HSE06 predicts that AuPbBi (P3m1) (remark: doubtful: it relaxed to a cell whose proportions differ from the given one's by over 8%; without LO-TO splitting) has a highest phonon wavenumber at q = 0 (without LO–TO splitting) of 119 1/cm.
Experimentally, unstrained S (Fddd) has a highest zone-centre phonon of 477 cm⁻¹ (the highest of the modes with A_g symmetry, below 20 K, by vibrational spectroscopy). rVV10 predicts that S (sulfur) (P3_221) (+1.2% shear, axes [1-100] and [11-20]) (remark: without LO-TO splitting) has a highest phonon wavenumber at q = 0 (without LO–TO splitting) of 472 1/cm.
PBEsol gives KB2BiO6 (R-3) (on the lattice of KB2SbO6) (remark: without LO-TO splitting) a highest phonon wavenumber at q = 0 (without LO–TO splitting) of 1240 1/cm.
PBEsol gives Ba4Te3Se (Pm-3m) (on the lattice of Ba4PoTe3) (remark: without LO-TO splitting) a highest phonon wavenumber at q = 0 (without LO–TO splitting) of 99 1/cm.
PBEsol predicts that LaTaGe (P4/nmm) (remark: without LO-TO splitting) has a highest phonon wavenumber at q = 0 (without LO–TO splitting) of 220 1/cm.
r2SCAN+D3(BJ) predicts that SbSeCl (P6_3mc) (remark: without LO-TO splitting) has a highest phonon wavenumber at q = 0 (without LO–TO splitting) of 243 1/cm.
r²SCAN predicts that Ti5Ru (Cmmm) (uniaxial strain ε = +3% along [100]) (remark: without LO-TO splitting) has a highest phonon wavenumber at q = 0 (without LO–TO splitting) of 255 1/cm.
PBEsol gives LiMgGaO3 (Imm2) (remark: without LO-TO splitting) a highest phonon wavenumber at q = 0 (without LO–TO splitting) of 571 1/cm.